Simulation summary

Cs2AuSbCl6 in No. 123, at 3 GPa / PET-OMAD-S (machine-learned potential) / volume 28 Å³/atom
ScAl3O6 in No. 164, -3% biaxial strain in the (0001) plane / DFT (PBEsol) (remark: without LO-TO splitting) / highest zone-center phonon 842 cm-1
InBNAs in No. 160 / DFT (PBEsol) / formation energy -0.1 eV/atom
GaAlAs2 in No. 160, on the lattice of GaAlP2 / DFT (PBEsol) / mean distance to the nearest neighbour 2.362 Å / mean distance from the As site to its 4 nearest neighbours 2.362 Å
body-centered cubic molybdenum / DFT (PBEsol) / density of states within about 0.2 eV of the Fermi level 0.626 states/eV per atom / mean Fermi velocity 7.924 10⁵ m/s / shear modulus (Hill average) 125.1 GPa / Young's modulus (Hill average) 326.5 GPa / elastic constant C11 488.1 GPa / elastic constant C12 173.2 GPa [experiment: shear modulus = 120 GPa (polycrystal, arc-cast), Young's modulus = 324 GPa (bcc, 298 K), C11 = 463.7 GPa (single crystal, 273 K), C12 = 158 GPa (single crystal, 300 K)]
NbPtSi2 in No. 123 / DFT-LDA / density 10.06 g/cm³ / mean distance to the nearest neighbour 2.646 Å / lattice constant a 4.201 Å / lattice constant c 3.218 Å / mean distance from the Nb site to its 12 nearest neighbours 2.754 Å
BiInO2Se in No. 107 / vdW-DF-cx / formation energy -1.0 eV/atom
Hg4SSeTe2 in P-42m / HSE06 hybrid DFT / calculated band gap 0.0 eV
CaZnO2 in No. 187 / r2SCAN meta-GGA / hole mass (harmonic mean over directions) 1.147 m_e
4H-Cu in P63/mmc, +1% uniaxial strain along [11-20] / DFT-LDA / volume 11 Å³/atom [experiment: unstrained Cu (Fm-3m): volume = 11.50 Å³/atom (diffraction)]
ZrTi3Si4 in No. 6, +2.4% biaxial strain in the (001) plane / DFT (PBEsol) / volume 16 Å³/atom
Sc3Co2Ge3 in No. 63, +1% biaxial strain in the (001) plane / DFT (PBEsol) / volume 16 Å³/atom [experiment: unstrained Sc3Co2Ge3 (Cmcm): volume = 16.76 Å³/atom (diffraction)]
SnGeS2 in No. 8, -0.75% biaxial strain in the (001) plane / r2SCAN meta-GGA (remark: doubtful: it relaxed to a cell whose proportions differ from the given one's by over 8%) / calculated band gap 0.3 eV
Cs2PdF6 in Fm-3m, on the lattice of Rb2PdF6 / r2SCAN meta-GGA / calculated band gap 2.5 eV
FePt2Ni in No. 47, +2.4% uniaxial strain along [001], other dimensions held / DFT (PBEsol) / mean distance to the nearest neighbour 2.643 Å / shortest distance from Fe to its first shell of neighbours 2.652 Å / longest distance from Fe to its first shell of neighbours 2.757 Å
W3MoSSe7 in No. 156 / GFN1-xTB (tight binding) / calculated smallest direct gap 1.548 eV